DFT results

| crystal | symmetry | case | theory | volume [Å³ per atom] | experiment |
|---|---|---|---|---|---|
| monoclinic CuKRb$_{2}$Cl$_{6}$ | P2$_{1}$/c | - | r2SCAN+rVV10 | 28.2 | - |
| tetragonal Ni$_{4}$ZrAs$_{2}$ | P4$_{2}$/mnm | - | r2SCAN | 13.2 | - |
| Na2AgF4 | P21/c | - | r2SCAN | 13.4 | - |
| orthorhombic GaFeMnO$_{4}$ | Imma | - | r2SCAN | 10.6 | - |
| rhombohedral VFe$_{2}$O$_{4}$ | R3m | - | r2SCAN | 10.5 | - |
| rhombohedral RhAlIn$_{2}$S$_{6}$ | R3 | - | r2SCANh | 19.3 | - |
| tetragonal AlGaTiGe | I-4m2 | - | r2SCAN | 15.4 | - |
| tetragonal Zr$_{2}$NiN$_{2}$ | I4/mmm | - | r2SCAN | 15.4 | - |
| MnCoP | Pnma | - | r2SCAN | 11.3 | volume 11.64 Å³/atom (diffraction) |
| rhombohedral Al$_{4}$ScCON$_{3}$ | R3m | - | r2SCAN | 10.8 | - |
| rhombohedral AuLi$_{3}$C$_{4}$ | R32 | - | r2SCAN | 13.4 | - |
| tetragonal MnLiS$_{2}$ | I4$_{1}$/amd | - | r2SCAN+rVV10 | 16.0 | - |
| monoclinic Co$_{15}$Y$_{2}$Li$_{2}$ | C2/m | - | r2SCAN | 12.8 | - |
| tetragonal Hg$_{2}$Li$_{3}$CsS$_{4}$ | I-4m2 | - | r2SCAN | 23.1 | - |
| tetragonal Pd$_{2}$KGe$_{2}$ | I4/mmm | - | r2SCAN | 20.6 | - |
| tetragonal LiNaRb$_{2}$Te$_{2}$ | P-4m2 | - | r2SCAN | 35.3 | - |
| rhombohedral GaF$_{3}$ | - | without spin polarization | r2SCAN+U | 11.5 | GaF3 (R-3c): volume 11.77 Å³/atom (293 K, diffraction) |
| rhombohedral RuTiMn$_{2}$O$_{6}$ | R3 | - | r2SCAN+U | 10.7 | - |
| Cs3Zn4Sb5O18 | P-1 | - | r2SCAN+rVV10 | 15.5 | - |
| rhombohedral AlF$_{3}$ | - | - | HSE06 | 11.3 | volume 10.92 Å³/atom (diffraction) |
| LaInGaH | P3m1 | - | r2SCAN | 20.2 | - |
| orthorhombic Au$_{4}$Rb$_{5}$S$_{8}$Cl | Pmmm | - | r2SCAN | 28.0 | - |
| Cs2O | Fm-3m | - | r2SCAN | 30.9 | Cs2O (R-3m): volume 33.10 Å³/atom (diffraction) |
| tetragonal Sn$_{4}$RhCs | I4/mcm | - | r2SCAN | 32.3 | - |
| monoclinic RbAgN$_{2}$O$_{6}$ | C2 | - | r2SCAN | 15.7 | RbAgN2O6 (P21/c): volume 14.74 Å³/atom (diffraction) |
| Cu4AsTe3 | Fmm2 | - | PBEsol | 20.6 | - |
| Pr2ScMoO6 | P21/c | - | r2SCAN | 13.2 | - |
| TaNiB2 | Pnma | - | r2SCAN | 9.5 | volume 9.58 Å³/atom (diffraction) |
| orthorhombic ZnScSi | Pnma | - | r2SCAN | 16.5 | - |
| tetragonal PdHo2BaO5 | P4/mbm, No. 127 | - | r2SCANh | 13.6 | volume 13.84 Å³/atom (diffraction) |
| hexagonal Pb$_{4}$Pd$_{3}$Na$_{5}$ | P-62m | - | r2SCAN | 24.7 | - |
| LaGeI | P-3m1 | - | PBE | 35.8 | - |